Computed values

When a sheet of VSSe (P63mc) (1 layer) is calculated with DFT (LDA) (remark: doubtful), the cleavage energy is 0.40 J m-2. We ran DFT (PBEsol) on ordered Mg0.25Zn0.75F2 (Immm) and found that its ε(0) is 7.1. We ran DFT (PBEsol) on a neutral Sc-site vacancy in thortveitite (scandium disilicate) (C2/m) (33-atom cell) and found that its cell spin magnetic moment is 3 μ_B and its maximum site-projected spin moment is 0.381 μ_B. When P substituting for C (next to 6 Hf) in Hf3NbC4 (R-3m) (1 in 16) is calculated with DFT (r2SCAN), the cell length a is 3.279 Å, the c lattice constant is 32.13 Å, the average nearest-neighbor distance at the 6-coordinate dopant site is 2.450 Å and the relative change in volume per atom is 2.640 %. When Ti substituting for Al in ScAl2Ga3As6 (P31m) (1 in 6) is calculated with PBE+D3(BJ)-ATM (remark: doubtful), the substitutional energy is 0.87 eV. We ran SevenNet-l3i5+D3(BJ) (machine-learned potential) on a neutral O-site vacancy (next to 2 Zr) in Pb2ZrTiO6 (PZT 50/50) (Cm) (30-atom cell, from the pure elements) (remark: doubtful) and found that its formation energy E_f is 5.33 eV. When Br substituting for Se in MoSeTe (P-6m2) (1 in 8) is calculated with optB88-vdW (remark: doubtful: the moment doesn't fit the electron count, so bands are partly filled on this k-mesh), the cell spin magnetic moment is 0.556 μ_B and the maximum site-projected spin moment is 0.214 μ_B. When a neutral O interstitial in CoZnO2 (P-4m2) (32-atom cell, from the pure elements) is calculated with vdW-DF-cx (remark: doubtful: it includes the strain energy of another functional's geometry), the formation energy E_f is -1.19 eV. We ran LAK on In2AlPAs2 (Cm) (remark: doubtful: the result may owe much to the strain of another method's geometry) and found that its average electron effective mass is 0.12 m0. We ran DFT (LDA) on a neutral Cr vacancy in O3-type NaCrS2 (R-3m) (28-atom cell) and found that its computed widest DOS gap near the Fermi level EF is 0.424 eV and its computed HOMO-LUMO gap is 0.000 eV. When ordered Si3.5Ge0.5C3 (Cm) is calculated with PET-OMat-S (machine-learned potential), the G_VRH is 141.1 GPa, the Hill-averaged Young's modulus is 333.5 GPa, the Poisson's ratio (Hill) is 0.181 and the Vickers hardness (empirical model) is 21.31 GPa. When Cl substituting for O in double perovskite Ba2ScNbO6 (8.33% Cl) is calculated with DFT (PBEsol), the average nearest-neighbor distance at the 2-coordinate dopant site is 2.388 Å and the relative change in volume per atom is 5.668 %. When the hexagonal PtSn (10-10) surface (14.3 Å film) is calculated with DFT (r2SCAN), the average distance from each atom to its closest neighbor is 2.714 Å, the geometric slab thickness excluding atomic radii is 12.78 Å and the minimum atomic pair distance r_min is 2.697 Å. Measurements on bulk SnPbS2 (Pnma) find an optical gap of 1.05 eV. When the (110) surface of SnPbS2 (P4/mmm) (8.8 Å film) is calculated with hybrid DFT (HSE06), the computed band gap is 0.58 eV. In the lab, bulk CdS (sphalerite, F-43m) shows a band gap of 2.4 eV. When the (10-10) surface of CdS (cadmium sulfide) (P63mc) (10.9 Å film) is calculated with hybrid DFT (HSE06), the computed band gap is 2.10 eV. We ran DFT (PBEsol) on a neutral O-site vacancy (next to 1 Ti and 1 Zr) in Ba3ZrTi2O9 (Cmm2) (30-atom cell, from the pure elements) and found that its formation energy E_f is 5.99 eV. Experiment gives NaBr (Fm-3m) a volume of 26.64 Å³/atom (diffraction). When rock-salt sodium bromide (Fm-3m) is calculated with PET-OMat-S (machine-learned potential), the volume is 27.5 Å³/atom. We ran AM05 on a neutral B vacancy (site 2 of 2) in LiB4Ge (Pmmm) (24-atom cell) and found that its density of states within about 0.4 eV of the Fermi energy is 0.220 states/eV per atom. When a two-dimensional crystal of 1T-platinum diselenide (P-3m1) (3 layers) is calculated with PBE+D3(BJ), the WF is 4.66 eV. When the GaAlO3 (11-20) surface (R-3) (9.9 Å film) is calculated with DFT (r2SCAN), the specific surface energy is 1.94 J m-2. We ran PBE+D3(BJ) on MgGeBr6 (R3) and found that its E_f is -1.09 eV/atom. We ran MACE-MPA-0 (machine-learned potential) on V substituting for Mo in WMo2C3 (P-6m2) (1 in 8) and found that its substitutional energy is -0.31 eV. Experimentally, SnO2 (P42/mnm) has an ionisation energy of 8.6 eV. When the (0001) surface of SnO2 (tin dioxide) (P3121) (8.3 Å film) is calculated with DFT (PBE), the ionisation energy is 7.36 eV. We ran DFT (PBE) on the PtPdSi2 (010) surface (Pmc21) (18.2 Å film) and found that its specific surface energy is 1.87 J m-2. When WMo3Te7S (Pm) is calculated with DFT (LDA) (remark: doubtful: it includes the strain energy of another functional's geometry), the E_f is -0.25 eV/atom. We ran DFT (PBEsol) on the (010) surface of AgBiO2 (C2/m) (3.5 Å film) and found that its average distance from each atom to its closest neighbor is 2.027 Å, its geometric slab thickness excluding atomic radii is 1.502 Å and its minimum atomic pair distance r_min is 1.999 Å. When the ordered Mg0.5Zn0.5O (11-20) surface (P3m1) (4.9 Å film) is calculated with hybrid DFT (HSE06), the electron affinity is 2.96 eV. When MgZnCd4O6 (Cm) is calculated with DFT (PBE), the volume is 15.2 Å³/atom. We ran HSE06@PBE on the (0001) surface of Lu2S3 (lutetium sulfide) (R-3c) (9.0 Å film) and found that its electron affinity is 4.28 eV. When TiMoWNiGe8 (Pm) is calculated with vdW-DF, the density of states within about 0.4 eV of the Fermi energy is 0.400 states/eV per atom and the mixing energy relative to TiMo2NiGe8 and TiW2NiGe8 in the Pm structure is 0.619 meV per atom. Measurements on HfC (Fm-3m) find a density of 12.6 g/cm³ (298 K). When rock-salt hafnium carbide (Fm-3m) is calculated with DFT (PBE), the density is 12.61 g/cm³, the average distance from each atom to its closest neighbor is 2.324 Å and the average nearest-neighbor distance around C (CN = 6) is 2.324 Å. When As substituting for Te in Pb3S2Te (P-3m1) (1 in 4) is calculated with DFT (r2SCAN), the cell length a is 4.312 Å, the c lattice constant is 10.60 Å, the average nearest-neighbor distance at the 6-coordinate dopant site is 3.029 Å and the relative change in volume per atom is -2.573 %.